Calculations on Rb2ReBr6 in Fm-3m with HSE06 (remark: not the ground state) yield a calculated bandgap energy of 2.7 eV.
With HISS, we obtain for the AgCa₂(100) surface in I4/mmm, no. 139 (d_slab = 7.3 Å) a calculated bandgap energy of 0.0 eV.
Calculations on an atomically thin sheet of CoSeBr in Pmmn, no. 59 (2L) with HISS yield a calculated bandgap energy of 0.0 eV.
With HSE06, we obtain for the Nb₅Te₄(101) surface in I4/m, no. 87 (d_slab = 10.3 Å) a calculated bandgap energy of 0.0 eV.
With evGW@r2SCAN, we obtain for ordered CdSiAs₁.₅P₀.₅ in C2, no. 5 a calculated bandgap energy of 1.7 eV.
With HSE06, we obtain for a film, in (0001) orientation, of AuPt₂ (~14 Å thick ({111} of the parent cubic lattice), outermost Pt replaced by Pd) a calculated bandgap energy of 0.0 eV.
With HSEsol, we obtain for the BiYBa(001) surface in I4/mmm, no. 139 (d_slab = 9.1 Å) a calculated bandgap energy of 0.0 eV.
Calculations on the tetragonal sodium tetrahydroborate(110) surface in P4₂/nmc, no. 137 (d_slab = 9.0 Å) with GW (G0W0@r2SCAN) (remark: doubtful) yield a calculated bandgap energy of 9.7 eV.
With HSE06, we obtain for the (001) surface of Hf2TiC2 in C2/m (5.9 Å film) a calculated bandgap energy of 0.0 eV.
With HISS, we obtain for PtSi₂ in Pnnm, no. 58 a calculated bandgap energy of 0.0 eV.
Calculations on Ti2CoIrRh2 in P2/c with HSEsol yield a calculated bandgap energy of 0.0 eV.
Calculations on Pt₃Ba₂ in Cmce, no. 64 with HSE06 yield a calculated bandgap energy of 0.0 eV.
With r²SCAN, we obtain for a film, in (100) orientation, of Pt₂FeTi (film thickness ca. 8 Å, Miller indices {110} in the underlying tetragonal lattice, Ru substitution at the outermost Fe positions) (remark: doubtful) a calculated bandgap energy of 0.0 eV.
In experiments on Sr2Sb2O2Se3 (P21/c), the band gap is 1.72 eV (powder, diffuse reflectance). With HSE06, we obtain for Sr₂Sb₂O₂Se₃ in C2/m, no. 12 a calculated bandgap energy of 1.2 eV.
With r2SCAN+rVV10, we obtain for WTaS₃Te in Cm, no. 8 a calculated bandgap energy of 0.0 eV.
Calculations on GaTi₂C MAX phase in P6₃/mmc, no. 194 with HSEsol yield a calculated bandgap energy of 0.0 eV.
Calculations on the (100) surface of In2AlPAs2 in I-4m2 (6.2 Å film) with PBEsol yield a calculated bandgap energy of 0.3 eV.
With HISS, we obtain for an atomically thin sheet of ordered In₀.₅Ga₀.₅S₀.₅Te₀.₅ in R3m, no. 160 (2L) a calculated bandgap energy of 2.0 eV.
Calculations on SnPbMgSe₃ in P3m1, no. 156 with PBEsol (remark: doubtful: the gap is so narrow that the bands may be crossed or inverted) yield a calculated bandgap energy of 0.1 eV.
As measured, HgS (cinnabar (alpha), P3121) has a band gap of 2.1 eV (direct). Calculations on HgS (mercuric sulfide) in Pmn2₁, no. 31 with PBEsol yield a calculated bandgap energy of 0.6 eV.
With HSE06, we obtain for the CuLi₃Cl₄(112̄0) surface in R3m, no. 160 (d_slab = 7.6 Å) a calculated bandgap energy of 4.2 eV.
Calculations on the B1 americium phosphide(001) surface (d_slab = 11.2 Å) with MS-B86bl yield a calculated bandgap energy of 0.0 eV.
Calculations on the (010) surface of MnZnF4 in P21/c (9.6 Å film) with HSEsol (remark: not the ground state) yield a calculated bandgap energy of 3.9 eV.
As measured, Al (phase not stated) has a band gap of 0 eV (a metal, no gap). With HSE06, we obtain for Al (aluminum) in P4₁32, no. 213 a calculated bandgap energy of 0.0 eV.